NiAs-type NiBi (P63/mmc) | AM05 | density of states within about 0.2 eV of the Fermi energy 0.666 states/eV per atom | Fermi velocity averaged over the Fermi surface 5.840 10⁵ m/s
Ga$_{6}$PN$_{5}$ (P31m), ε$_{biax}$ = +0.5% in the (0001) plane | PBEsol | perpendicular strain ε$_{⊥}$ along the (0001) normal -0.239 %
ordered Hf$_{0.4}$Zr$_{0.6}$C (R$\bar{3}$m) | PET-OMat-S (machine-learned potential) | Hill-averaged shear modulus G$_{H}$ 161.4 GPa | Hill-averaged Young's modulus 390.6 GPa | c$_{11}$ 436.4 GPa | c$_{12}$ 115.2 GPa | c$_{13}$ 124.1 GPa | c$_{33}$ 423.2 GPa
Al$_{6}$P$_{2}$As$_{3}$Sb (Cm), uniaxial strain ε = +0.8% along [001] | PBE | theoretical E$_{g}$ 1.35 eV
Mn8Co13Ga2C6 (Fm-3m) | PBE | magnetic moment 1.00 Bohr magnetons per atom
PdIrMn$_{2}$ (C2/m), ε$_{biax}$ = -1% in the (001) plane | PBE | density of states within about 0.4 eV of the Fermi energy 1.001 states/eV per atom | highest spin moment of any atom 3.034 μ_B
D022 Al$_{3}$Nb, ε$_{biax}$ = +0.75% in the (001) plane | PBEsol | theoretical E$_{g}$ 0.00 eV; vs lab value: unstrained Al3Nb (phase not stated): band gap 0 eV (metallic, no gap)
In₂GaAlO₆ (P-6m2), under 4 GPa pressure | HSE06@PBE | theoretical smallest direct gap 4.227 eV
Zr$_{10}$SiAsSb$_{6}$ (P$\bar{3}$1m) | LDA | V/N 20.1 Å³ per atom
KMgBi (P4/nmm) | PET-OMat-S (machine-learned potential) | V/N 34.8 Å³ per atom
Ni$_{2}$Ti$_{2}$GeSi (P2$_{1}$/m), ε$_{biax}$ = +1% in the (010) plane | SCAN (remark: doubtful: the average over energy may be far from the value at the Fermi level itself, and can even change the other way) | density of states within about 0.4 eV of the Fermi energy 0.485 states/eV per atom
Al$_{2}$MgH$_{8}$, isolated sheet | HSE06 | electron affinity 2.69 eV
ordered Sc$_{0.8}$Al$_{0.2}$N (C2/m) | PBEsol | formation energy -1.89 eV atom⁻¹
Sn$_{2}$PbO$_{3}$ (P4/nmm), uniaxial strain ε = -0.75% along [001] | rev-vdW-DF2 | theoretical E$_{g}$ 0.42 eV
Si$_{2}$GeO$_{6}$ (C222) | PET-OMAD-S+D3(BJ) (machine-learned potential) | V/N 14.5 Å³ per atom
TaMoS4 (P-6m2), -0.75% biaxial strain in the (0001) plane | LDA | V/N 17.3 Å³ per atom
Al$_{2}$GaPAs$_{2}$ (P3m1), under uniaxial strain of +1% in the [0001] direction, other dimensions fixed | HSE06@PBE | theoretical smallest direct gap 2.134 eV
InBr, sheet | HSE06@PBE | ionization potential 5.53 eV
CuAu$_{3}$Si$_{4}$ (P2/m) | PBEsol | formation energy 0.08 eV atom⁻¹
CuGaRbN$_{2}$ (P$\bar{4}$m2) | SevenNet-0 (machine-learned potential) | formation energy 0.14 eV atom⁻¹
ordered Mg$_{0.4}$Zn$_{0.6}$O (I$\bar{4}$m2), at a pressure of 12 GPa | PBE | V/N 11.3 Å³ per atom
WTaN$_{2}$ (Imm2), ε$_{biax}$ = +1% in the (001) plane | PBE | density of states within about 0.2 eV of the Fermi energy 0.362 states/eV per atom | Fermi velocity averaged over the Fermi surface 5.273 10⁵ m/s | energy difference ΔE with respect to the unstrained lattice 4.909 meV/atom | mean in-plane stress σ$_{∥}$ (positive = tensile) 7.418 GPa
BaPbSn2O6 (Amm2), -0.5% biaxial strain in the (001) plane | PBEsol | V/N 13.8 Å³ per atom
Mo$_{5}$ZrN$_{6}$ (C2/m) | PBE (remark: doubtful: it includes the strain energy of another functional's geometry) | formation energy -0.79 eV atom⁻¹
TiN, under biaxial strain of +3% in the (001) plane, other dimensions fixed | revPBE | density of states within about 0.2 eV of the Fermi energy 0.465 states/eV per atom | Fermi velocity averaged over the Fermi surface 6.531 10⁵ m/s
ZnS (P3m1) | r2SCAN | V/N 19.6 Å³ per atom; vs lab value: ZnS (10-layer polytype, P63mc): volume 19.76 Å³/atom (diffraction)
PbBi2Te4, sheet | PBEsol | theoretical E$_{g}$ 0.93 eV
TaCa$_{2}$O$_{4}$ (Cmce) | PBEsol | density of states within about 0.4 eV of the Fermi energy 0.358 states/eV per atom
Al$_{2}$BAs$_{3}$ (P3m1) | PBEsol | V/N 19.8 Å³ per atom
TaHf$_{6}$C$_{4}$N$_{3}$ (R3m) | PET-OMat-S (machine-learned potential) | V/N 12.0 Å³ per atom
Co$_{3}$NiSiPb (P3m1) | MACE-MPA-0 (machine-learned potential) | V/N 13.4 Å³ per atom
Pt4PbBi2Sb (Pmm2), +3% biaxial strain in the (001) plane, other dimensions held | PBE (remark: doubtful) | energy difference ΔE with respect to the unstrained lattice 28.16 meV/atom